Simulation summary

MACE-MPA-0 (machine-learned potential) gives monoclinic Sn$_5$GeSe$_6$ (C2/m, monoclinic) an arithmetic mean of the Voigt and Reuss shear moduli of 20.16 GPa, a VRH-averaged elastic modulus E of 53.09 GPa, a Poisson's ratio (Voigt–Reuss–Hill average) of 0.317, an isotropic aggregate V$_P$ of 3.573 km s⁻¹, a transverse acoustic velocity v$_T$ in polycrystalline form of 1.850 km s⁻¹ and a Θ$_D$ (elastic) of 206.1 K.
GGA-PBEsol predicts that ScCu2Co (P4/mmm) (on the lattice of ScIr2Co) has a total magnetic moment per atom of 0.00 μB per atom.
evGW@r2SCAN predicts that trigonal SiSb$_4$Te$_7$ (P-3m1, trigonal) (remark: doubtful) has a theoretical band gap of 0.42 eV.
mTASK predicts that cubic N (Pa-3, cubic) has a strong optical absorption onset E$_{onset}$ at 10 μm⁻¹ of 10.27 eV, a 589 nm reflectivity of 2.094 %, a refractive index at 589 nm of 1.338, an optical constant k at λ = 589 nm of 0.000, a refractive index at 193 nm of 1.414 and an optical constant k at λ = 193 nm of 0.000. Measurements on N2 (Pa-3) find a refractive index of 1.21 (film, at 632.8 nm, 20 K, double-laser interferometry during growth).
HSE gives cubic scandium bismuth oxide (Sc$_3$BiO) (Pm-3m, cubic) (on the lattice of Sc3InO) a theoretical band gap of 0.00 eV.
MS0 predicts that tetragonal calcium thallium cadmium fluoride (CaTl$_2$CdF$_6$) (P4/mmm, tetragonal) (at 3 GPa) has a theoretical minimum vertical band gap of 4.507 eV.
DFT-LDA gives cubic iron silicide (FeSi) (Pm-3m, cubic) (+1.5% biaxial strain in the (111) plane, other dimensions held) a strain energy of 7.405 meV per atom and an average in-plane normal stress (+ tensile, − compressive) of 8.533 GPa.
B3PW91 predicts that paraelectric thiourea (CH$_4$N$_2$S) has a theoretical band gap of 4.93 eV.
mBJ gives cubic tin phosphide (Sn$_3$P$_4$) (P-43m, cubic) (+1.6% biaxial strain in the (111) plane) a CBM effective mass of 0.27 m0.
r²SCAN predicts that HgPtF6 (R-3) has a strong optical absorption onset E$_{onset}$ at 10 μm⁻¹ of 2.894 eV, a 589 nm reflectivity of 10.97 %, a refractive index at 589 nm of 1.991, an optical constant k at λ = 589 nm of 0.000, a refractive index at 193 nm of 1.901 and an optical constant k at λ = 193 nm of 1.115.
HSE predicts that orthorhombic YAuOS (Cmme, orthorhombic) (+2% biaxial strain in the (001) plane, other dimensions held) has a ⟨d$_{NN}$⟩ of 2.329 Å, a shortest bond length from Y to its first coordination sphere of 2.271 Å and a longest Y bond length in the first coordination shell of 2.271 Å.
r²SCAN predicts that monoclinic SnIrSSe$_3$ (Pm, monoclinic) (remark: doubtful: it includes the strain energy of another functional's geometry) has a formation energy per atom of -0.40 eV per atom.
r²SCAN gives cubic ordered ZnS$_{0.25}$Te$_{0.75}$ (P-43m, cubic) (remark: doubtful) a CBM effective mass of 0.26 m0.
r2SCAN+rVV10 gives cubic intermetallic Mn$_3$Sn (Fm-3m, cubic) (-1.5% uniaxial strain along [001]) (remark: not the ground state) a total magnetic moment per atom of 2.74 μB per atom.
BLYP predicts that tetragonal intermetallic TiRu$_4$Al$_3$ (P4/mmm, tetragonal) (remark: doubtful: it includes the strain energy of another functional's geometry) has a formation energy per atom of -0.70 eV per atom.
MS2 predicts that orthorhombic lithium oxide (LiO$_3$) (Imm2, orthorhombic) (+2.4% shear strain between [010] and [100]) has a DOS near E$_F$ (about ±0.2 eV) of 0.191 states/eV per atom and a mean Fermi velocity ⟨v$_F$⟩ of 3.483 10⁵ m/s.